DFT results

[HSE06] MoP [I41md], (110) surface, 7.9 Å film (remark: doubtful: it includes the strain energy of another functional's geometry): specific surface energy = 2.2 J/m²
[r²SCAN] scandium telluride (Sc2Te3) [P-1], substitutional Sb on the Te site (SbTe) (4-fold site), on 1 of 18 sublattice sites: substitution energy = 1.9 eV
[HSE06] Ca-Mg-Au-In compound CaMgAu4In2 [R-3m], (11-20) slab, film 9.5 angstroms in thickness: work function = 4.0 eV
[r²SCAN+D3(BJ)] Sc-Hf-Ir compound ScHfIr2 [I4/mmm], (100) slab, film 6.6 angstroms in thickness: work function = 4.3 eV
[r²SCAN-L] lithium strontium niobium oxide (Li3SrNb4O12) [Im-3], neutral vacancy on the O sublattice (VO), periodic cell with 40 atoms: density of electronic states g(E) within roughly 0.4 eV on either side of the Fermi level = 0.209 states/eV per atom
[PET-OMat-S+D3(BJ) (machine-learned potential)] Ga4NAs2Sb [I-42m], (100) slab, film 11.0 angstroms in thickness: specific surface energy = 1.0 J/m²
[HSEsol] strontium scandium titanium oxide (Sr3ScTi2O9) [P-3m1], neutral vacancy on the Sr sublattice (VSr) (site 2 of 2), periodic cell with 30 atoms: density of electronic states g(E) within roughly 0.4 eV on either side of the Fermi level = 0.416 states/eV per atom
[PBEsol] Ti-Fe-Rh compound TiFe2Rh, film, in (110) orientation,, roughly 8 angstroms thick (remark: doubtful): density of electronic states g(E) within roughly 0.2 eV on either side of the Fermi level = 0.761 states/eV per atom, spin polarization ratio near the Fermi energy = -38.22 %, maximum site-projected spin moment = 2.882 μB
[HSE06] CsKAs2P [Fmmm]: calculated maximum gap around the Fermi energy = 0.966 eV, calculated ε(lowest unoccupied) − ε(highest occupied) = 0.966 eV
[HSE12] Hf2ZrNi [P4/mmm], (110) surface, 6.7 Å film: density of electronic states g(E) within roughly 0.2 eV on either side of the Fermi level = 0.691 states/eV per atom
[PBEsol] CaZn2Ga3 [P6/mmm], Al substituting for Zn, 1 in 12: density of electronic states g(E) within roughly 0.4 eV on either side of the Fermi level = 0.349 states/eV per atom
[MS1] zinc-blende InSb, substitutional Sr on the In site (SrIn), on 1 of 16 sublattice sites (remark: doubtful): total magnetization of the cell = 0.498 μB, maximum site-projected spin moment = 0.024 μB
[r²SCAN] Sc-Zr-Zn compound Sc2ZrZn, film, in (110) orientation,, thickness t ≈ 9 Å (ordered-cell indices), Al substitution at the outermost Sc sites (remark: doubtful): density of electronic states g(E) within roughly 0.2 eV on either side of the Fermi level = 0.581 states/eV per atom
[optB86b-vdW] Ba3Sr3Sn2PbGe3 [C2] (remark: doubtful: it includes the strain energy of another functional's geometry): E_f = -0.7 eV/atom
[r²SCAN] Ru-Rh-Co compound RuRh3Co5 [Fmm2]: net magnetization = 1.5 μB per atom
[r²SCAN] lanthanum vanadium oxide (LaVO3) [Pnma] (remark: not the ground state): maximum site-projected spin moment = 1.592 μB [measured: ordered moment 1.3 μB (distorted perovskite, for V, neutron scattering)]